Calculated properties

According to r2SCAN, MoTi3Nb2N6 in P4/mmm has a volume of 10.1 Å³/atom. According to PBE, wurtzite BeO ((0001)-plane biaxial strain: +1%) has a volume of 7.1 Å³/atom. As measured, unstrained BeO (P63mc) has a volume of 6.90 Å³/atom (diffraction). According to r2SCAN, TiTaNbN3 in C2/c has a volume of 10.3 Å³/atom. At the PBE level, Sr4PdPb in Pmn21 (-2.4% uniaxial strain along [010]) shows a volume of 36.9 Å³/atom. According to CHGNet 0.3.0 (machine-learned potential), pyrite-type SnO2 in Pa-3 (-1% biaxial strain in the (111) plane) has a volume of 11.4 Å³/atom. In the lab, unstrained SnO2 (P42/mnm) shows a volume of 11.91 Å³/atom (diffraction). At the PBE level, ordered Mg0.2Zn0.8O in R3m ((0001)-plane biaxial strain: -0.75%) shows a volume of 12.2 Å³/atom. According to LDA, InGaSeTe in Pbcm has a volume of 26.0 Å³/atom. At the revPBE level, LaYO3 in P3m1 shows a volume of 15.5 Å³/atom. According to SevenNet-l3i5 (machine-learned potential), HfNbCN in P3m1 has a volume of 11.7 Å³/atom. According to PBEsol, Y3Si6N11 in P4bm ((001)-plane biaxial strain: +3%) has a volume of 12.4 Å³/atom. According to GFN1-xTB (tight binding), Ti in Im-3m (at 1.5 GPa) has a volume of 17.6 Å³/atom. Experiment gives Ti (Im-3m) at ambient pressure a volume of 17.68 Å³/atom (298 K, diffraction). According to LDA, Sc2InGaN4 in Pmmm has a volume of 10.9 Å³/atom. At the LAK level, InAlO3 in P6_3/mmc ((0001)-plane biaxial strain: +0.75%) shows a volume of 11.2 Å³/atom. According to PET-OMat-S (machine-learned potential), TaSi3C4 in P3m1 (uniaxial strain ε = +0.8% along [11-20]) has a volume of 11.5 Å³/atom. According to PBEsol, TiRuIrAl in P4mm has a volume of 13.8 Å³/atom. At the SevenNet-0 (machine-learned potential) level, 10H-ZnS ((10-10)-plane biaxial strain: +1%) shows a volume of 20.5 Å³/atom. When unstrained ZnS (10-layer polytype, P63mc) is measured, the volume is 19.76 Å³/atom (diffraction). At the GFN1-xTB (tight binding) level, HfSi4C5 in R3m shows a volume of 12.3 Å³/atom. According to PBEsol, HfMoN2 in P-3m1 has a volume of 10.7 Å³/atom. At the PBE level, manganosite (MnO) (remark: not the ground state) shows a volume of 11.3 Å³/atom. In experiments on it, the volume is 10.97 Å³/atom (diffraction). At the SevenNet-l3i5 (machine-learned potential) level, In2GaPAs2 in Cm ((001)-plane biaxial strain: +2%) shows a volume of 27.2 Å³/atom. At the PET-OMat-S (machine-learned potential) level, ordered Hg0.5Zn0.5Te in P-4m2 (uniaxial strain ε = -1.5% along [001]) shows a volume of 32.9 Å³/atom. According to r2SCAN, Hf3ZrNb2N6 in P3m1 ((0001)-plane biaxial strain: +1.2%) has a volume of 11.5 Å³/atom. According to optB88-vdW, WPtSe2Te2 in P2/m has a volume of 25.9 Å³/atom. At the PBE level, SrCa2CrBi3 in Cmce shows a volume of 34.0 Å³/atom.